Simulation summary

Crystal	Symmetry	System	Method	Remark	Computed minimum direct band gap [eV]	experiment
KI	Pm-3m	-	HSE06@PBE	-	4.597	KI (rocksalt, Fm-3m): band gap = 6.0 eV
rock-salt barium telluride	Fm-3m	under biaxial strain of +2% in the (110) plane, other dimensions fixed	GW (G₀W₀@PBE)	-	2.924	-
matlockite-type BrFPb	-	-	HSE06	-	3.545	-
antifluorite Rb2Se	Fm-3m	+1.5% biaxial strain in the (001) plane	LDA	-	2.190	-
AlB2N2P	P3m1	ε_biax = +1.5% in the (0001) plane	PBE	-	1.281	-
CdCu2GeTe4	I-42m	-	HSE06	-	0.343	-
AsBrSr2	R-3m	-	PBEsol	-	1.311	-
zinc-blende AlAs	F-43m	-2.4% biaxial strain in the (110) plane, other dimensions held	GW (G₀W₀@PBE)	-	3.030	unstrained AlAs (zinc blende, F-43m): smallest direct gap = 3.03 eV (300 K)
orthorhombic iron(II) disulfide	-	+3% axial strain along [001] at fixed cross-section	HSE06	-	2.564	-
antifluorite magnesium stannide	Fm-3m	-	r2SCAN	-	2.012	smallest direct gap = 1.2 eV
w-boron nitride	-	-	HSE06@PBE	-	9.989	BN (hexagonal layered, P63/mmc): smallest direct gap = 6.36 eV (film, 300 K, photocurrent excitation spectroscopy)
MgTe2Zn	P-4m2	ε_biax = -0.5% in the (001) plane	PBEsol	-	1.538	-
hexagonal lanthanum oxysulfide	-	-	vdW-DF-cx	-	3.279	-
silicon carbide	P3m1	uniaxial strain ∥ [1-100]: +2%	HSE06	-	3.237	unstrained SiC (3C, F-43m): smallest direct gap = 5.8 eV (X5v-X1c critical point transition, assigned with band calculation, reflectivity)
GeSi2Sn	P-4m2	ε_biax = -2% in the (001) plane	WC	doubtful: the gap is so narrow that the bands may be crossed or inverted	0.252	-
AsGa4P3	R3m	-	HSE06	-	2.150	-
AlIn2Sb3	I-4m2	-	PBEsol	-	0.188	-
defect chalcopyrite CdAl2S4	I-4	-	HSE06@PBE	-	4.019	optical gap = 3.94 eV (assuming a direct transition, at 85 K, from optical transmittance and reflectance, on a single crystal)
potassium lanthanum sulfide	R-3m	ε_biax = +1.5% in the (0001) plane	r2SCAN	-	3.322	-
C	Fd-3m	at 12 GPa	GW (G₀W₀@LDA)	-	7.454	C (diamond, Fd-3m) at ambient pressure: smallest direct gap = 7.3 eV (Γ25'v to Γ15c)
Bi2BrLuO4	P4/mmm	in the LuBi2O4Cl lattice	HSE06@PBE	-	2.787	-
antifluorite sodium telluride	-	-	PW91	-	2.052	-
Na2O	Fm-3m	at 7.5 GPa	PBE0@PBE	-	4.754	-
cubic BAs	F-43m	+4.5% uniaxial strain along [111]	HSE06@PBE	-	3.171	unstrained BAs (zinc blende, F-43m): smallest direct gap = 4.12 eV (300 K, spectroscopic ellipsometry)
wurtzite BP	P63mc	-	HSE06	-	3.643	BP (F-43m): smallest direct gap = 4.25 eV (film, photo- and electroreflectance)
As2Be2Ca	P-3m1	-	HSE06@PBE	-	2.283	-
CNNaO	R3m	ε_biax = +1% in the (0001) plane	LDA	-	4.470	-
cubic zinc sulphide	-	-	PBE+D3(BJ)	-	2.163	band gap = 3.6 eV (sphalerite)
cadmium chloride	R-3m	-	LDA	-	3.292	band gap = 6.4 eV (single crystal, near-normal-incidence reflectance)
Na3As-type lithium phosphide	-	under biaxial strain of +2% in the (11-20) plane, other dimensions fixed	GW (G₀W₀@PBE)	-	2.894	-
BeHgS2	R3m	uniaxial strain ∥ [0001]: +3.6%	LAK	-	0.931	-
2H-indium arsenide	-	-	PBE0	-	1.073	InAs (wurtzite, P63mc): band gap = 0.44 eV (nanostructure, 300 K, polarized photocurrent spectroscopy)